Calculations on K3Nb2AsSe11 in Cc with RPBE (remark: it relaxed far from the starting structure) yield a formation energy of -0.70 eV/atom.
Calculations on KFeO2 in Pbca with r²SCANh yield a lattice constant a of 5.572 Å, a lattice constant b of 11.181 Å and a lattice constant c of 15.877 Å. As measured, it has a = 5.6, b = 11.26, c = 15.941 Å (320 K, neutron powder diffraction, on the paper's own axes).
With rev-vdW-DF2, we obtain for zincblende GaAs in F-43m a volume of 23.3 Å³/atom. In experiments on it, the volume is 22.59 Å³/atom (diffraction).
With DFT (r2SCAN), we obtain for hexagonal perovskite Ba5Ta4O15 a formation energy of -3.31 eV/atom.
Calculations on colquiriite-type LiSrAlF6 with vdW-DF3-opt2 yield a volume of 12.8 Å³/atom.
With LAK, we obtain for andradite (Ca3Fe2Si3O12) a formation energy of -2.93 eV/atom. Experiment gives it a formation enthalpy of -5761.6 kJ/mol (andradite, 298 K).
With r²SCAN+rVV10, we obtain for bcc Fe a volume of 11.7 Å³/atom. When Fe (Im-3m) is measured, the volume is 11.70 Å³/atom (8 K, diffraction).
With r²SCANh, we obtain for malayaite (CaSnSiO5) a formation energy of -2.77 eV/atom.